Simulation summary

formula & symmetry & system & functional & result & expt. \\
\hline
rock-salt ScSe & - & -3% (111) biaxial strain & rSCAN & average volume per atom 19.9 A^3/atom & unstrained ScSe (Fm-3m): volume = 20.09 Å³/atom (diffraction) \\
Cu$_4$AgRu$_2$ & R3m & +2.25% (0001) biaxial strain, out-of-plane dimension fixed & r²SCAN & N(E) within ~0.2 eV of E$_F$ 0.842 states/eV per atom; strain energy 18.04 meV/atom; mean in-plane stress σ$_∥$ (positive = tensile) 9.405 GPa & - \\
PtS & P42/mmc & +0.75% biaxial strain in the (001) plane & PBEsol & lowest zone-centre optic mode frequency (negative when imaginary) 107.3 cm-1 & - \\
Sc4PdPt2Ga & R-3m & +1.5% uniaxial strain along [0001] & r²SCAN & unit-cell parameter a 4.648 Å; lattice parameter c 23.23 Å; density ρ 8.555 g/cm3; nearest-neighbor distance averaged over all atoms 2.831 Å; minimum distance from Sc to its nearest neighbors 2.813 Å; first-shell Sc bond distance (max.) 3.299 Å & - \\